Computed values

When trigonal thorium copper antimonide ThCu2Sb2 (P-3m1) is calculated with OFR2, the volume is 23.0 Å3/atom.
We ran MACE-MPA-0 (machine-learned potential) on monoclinic magnesium lead tin telluride MgPb2SnTe4 (P2/m) and found that its volume is 32.6 Å3/atom.
When C12Cl8N4S2 (C2/m) (at 3 GPa) is calculated with vdW-DF-C09, the volume is 14.1 Å3/atom.
When triclinic ScAuBrI3 (P1) is calculated with r2SCAN+D3(BJ), the volume is 39.0 Å3/atom.
When orthorhombic cadmium zinc oxide CdZn4O5 (Immm) is calculated with SevenNet-l3i5 (machine-learned potential), the volume is 10.9 Å3/atom.
When Y2Hf3TiRh6 (I4mm) is calculated with r2SCAN, the volume is 17.8 Å3/atom.
We ran LDA on monoclinic copper zinc silicide Cu2ZnSi2 (C2/m) and found that its volume is 14.1 Å3/atom.
When Re2SiGe (P21) is calculated with r2SCAN, the volume is 14.1 Å3/atom.
When La4GeAsTe2 (P2/m) (-0.5% biaxial strain in the (010) plane) is calculated with r2SCAN, the volume is 32.2 Å3/atom.
When hexagonal gold copper iron oxide AuCuFe2O4 (P-6m2) is calculated with r2SCAN, the volume is 11.9 Å3/atom.
We ran r2SCAN+rVV10 on orthorhombic titanium niobium molybdenum sulfide Ti2NbMoS8 (Pmm2) and found that its volume is 19.1 Å3/atom.
We ran PBEsol on hexagonal intermetallic Mg7Sn (P-6m2) and found that its volume is 22.5 Å3/atom.
When rhombohedral magnesium lanthanum molybdenum oxide MgLa2MoO6 (R-3) is calculated with PET-OMat-S (machine-learned potential), the volume is 13.0 Å3/atom.
When hexagonal intermetallic YIr2In (P63/mmc) (ε_[1-100] = +3%, uniaxial) is calculated with r2SCAN, the volume is 19.9 Å3/atom.
When rhombohedral CH6BF4N3 (R3m) (P = 6 GPa) is calculated with r2SCAN+D3(BJ), the volume is 7.3 Å3/atom. Measurements on CH6BF4N3 (R3m) at ambient pressure find a volume of 9.73 Å³/atom (diffraction).
We ran r2SCAN on orthorhombic intermetallic TaW5Cr (Fmm2) and found that its volume is 15.6 Å3/atom.
We ran PBEsol on orthorhombic cesium niobium oxide Cs3NbO4 (Imm2) and found that its volume is 25.5 Å3/atom.
We ran r2SCAN-L on WFe2Ni (P4/mmm) and found that its volume is 11.9 Å3/atom.
When tetragonal intermetallic Sc5RhZn4 (P4/mmm) is calculated with r2SCAN, the volume is 18.1 Å3/atom.
When α-CO (ε_[001] = -2.4%, uniaxial) is calculated with r2SCAN+D3(BJ) (remark: doubtful: two programs disagree under rev-vdW-DF2), the volume is 19.8 Å3/atom.
We ran r2SCAN+D3(BJ) on monoclinic Re3S3SeTe2 (Cm) and found that its volume is 21.0 Å3/atom.
We ran r2SCAN on orthorhombic intermetallic La2CuSn6 (Amm2) ((001) biaxial strain, ε = +3%) and found that its volume is 28.3 Å3/atom.
When Ge5Si3C6 (Cm) (-1% biaxial strain in the (001) plane) is calculated with PET-OMat-S (machine-learned potential), the volume is 12.9 Å3/atom.
When orthorhombic intermetallic TiTaCu5Pt (Pmm2) ((001) biaxial strain, ε = -2.4%) is calculated with PBEsol, the volume is 13.1 Å3/atom.
When rhombohedral intermetallic CsKInBi (R3m) is calculated with MACE-MPA-0+D3(BJ) (machine-learned potential), the volume is 43.8 Å3/atom.
When orthorhombic intermetallic PdSn3 (Cmce) ((001) biaxial strain, ε = +0.5%) is calculated with SevenNet-0 (machine-learned potential), the volume is 23.9 Å3/atom. Experiment gives unstrained PdSn3 (Cmce) a volume of 22.60 Å³/atom (diffraction).
We ran SevenNet-0 (machine-learned potential) on tetragonal In4BaGeSi2 (P4/mmm) and found that its volume is 26.8 Å3/atom.
We ran rev-vdW-DF2 on monoclinic SnS2O8 (C2/m) and found that its volume is 13.4 Å3/atom.
We ran PBEsol on monoclinic barium magnesium mercury oxide BaMg2Hg3O6 (C2/m) and found that its volume is 15.9 Å3/atom.
We ran PBEsol on wurtz-stannite Cu2MgSiS4 ((001) biaxial strain, ε = +0.5%) and found that its volume is 18.4 Å3/atom. Measurements on unstrained Cu2MgSiS4 (Pmn21) find a volume of 18.83 Å³/atom (293 K, diffraction).
We ran PET-OMAD-S (machine-learned potential) on CuAuInAlTe4 (I-4) (-0.8% biaxial strain in the (110) plane) and found that its volume is 29.5 Å3/atom.
We ran HSE06 on cubic chromium silver cadmium selenide Cr4AgCdSe8 (F-43m) and found that its volume is 22.2 Å3/atom.